DFT results

Compound	Symmetry	experiment	Method	Result
hübnerite (MnWO₄)	-	-	RPBE	polycrystalline shear modulus G 32.8 GPa; Young's modulus of a randomly oriented polycrystal 88.3 GPa; aggregate Poisson's ratio 0.347; c11 164 GPa; c12 50.6 GPa; c13 81.8 GPa
zinc-blende CuBr	-	volume = 23.09 Å³/atom (diffraction)	MS2	cell volume per atom 22 Å3/atom
α-B₆O	-	-	revPBE+D3	computed band gap 1.9 eV
3R-CuGaO₂	-	-	DFT-r2SCAN	highest vibrational frequency at Γ including longitudinal-transverse optical splitting 755 1/cm
B20 CoSi	-	a = 4.447 Å (FeSi type (B20), X-ray diffraction)	DFT-r2SCAN	cell length a 4.383 angstrom
sursassite (Mn₂Al₃Si₃O₁₁(OH)₃)	-	-	vdW-DF3-opt2	polycrystalline shear modulus G 78.3 GPa; Young's modulus of a randomly oriented polycrystal 198 GPa; aggregate Poisson's ratio 0.264; c11 223 GPa; c12 90.9 GPa; c13 84.6 GPa
rock-salt CaO	Fm-3m	bulk modulus = 112 GPa (300 K, adiabatic)	revPBE	compression modulus 97 GPa
GdPd₃	Pm-3m	-	rVV10	spin moment per Gd atom 6.94 Bohr magnetons